Computed values

α-B3BiO6, (100) plane strained biaxially by +1.5% | DFT-PBEsol | calculated band-gap energy: 3.86 eV [observed: unstrained B3BiO6 (C2): band gap = 4.55 eV (single crystal)]
hexagonal C2SiTa (P63mc, No. 186) | MACE-MPA-0 (machine-learned potential) (remark: without LO-TO splitting) | highest Γ-point phonon frequency: 611 1/cm
tetragonal MoVZn6 (P4/mmm, No. 123) | DFT-PBEsol | cell volume per atom: 13.5 Å³ per atom
tetragonal ordered Hf0.5Zr0.5O2 (I41/a, No. 88), +0.8% strain applied along the [001] axis | DFT-PBE | mean lateral strain ε_lat: -0.078 %
monoclinic Ge2Si6VW3 (Cm, No. 8), (100) plane strained biaxially by -1% | DFT-PBEsol | maximum distance from Ge to its first-shell neighbors: 2.676 Å | lattice strain Δd/d_0 of the (100) planes: 0.423 %
tetragonal CuN2RbSc (P-4m2, No. 115) | MACE-MPA-0 (machine-learned potential) | cell volume per atom: 19.3 Å³ per atom
hexagonal ordered Li3P0.5As0.5 (P-6m2, No. 187), +4.5% (10-10) biaxial strain, out-of-plane dimension fixed | DFT-PBEsol | CBM effective mass: 0.31 m₀
trigonal ordered Ge0.625Si0.375 (P3m1, No. 156), +0.5% strain applied along the [11-20] axis | GFN1-xTB (tight binding) | calculated direct gap E_g,dir: 0.703 eV
L12 Ni3Si, +3.6% (111) biaxial strain, out-of-plane dimension fixed | PET-OMat-S (machine-learned potential) (remark: without LO-TO splitting) | highest Γ-point phonon frequency: 284 1/cm
Ta3VO10 (Pm) | DFT-r2SCAN | formation energy per atom: -2.93 eV/atom
MoTe2, nanosheet | DFT-r2SCAN | calculated band-gap energy: 1.28 eV
tetragonal ordered Ti3In0.5Al0.5C (P4/mmm, No. 123) | PET-OMAD-S (machine-learned potential) | modulus of rigidity (Hill average): 85.80 GPa | Hill-averaged Young's modulus: 215.3 GPa | second-order elastic constant C11: 293.7 GPa | second-order elastic constant C12: 74.20 GPa | second-order elastic constant C13: 72.09 GPa | second-order elastic constant C33: 294.2 GPa
orthorhombic AgAl8Cu2Pt (C222, No. 21) | MACE-MPA-0 (machine-learned potential) | cell volume per atom: 16.0 Å³ per atom
TaMnP (P4/nmm), on the lattice of VMnP | DFT-PBE | electronic density of states near the Fermi level (within about 0.2 eV): 0.686 states/eV per atom | spin polarization near E_F: -28.05 % | largest single-site spin moment (m_max): 0.964 μB
ScInAlN3 (P21) | DFT-PBE | cell volume per atom: 13.5 Å³ per atom
triclinic ordered In0.25Ga0.25Al0.5P (P1, No. 1) | DFT-PBEsol | formation energy per atom: -0.42 eV/atom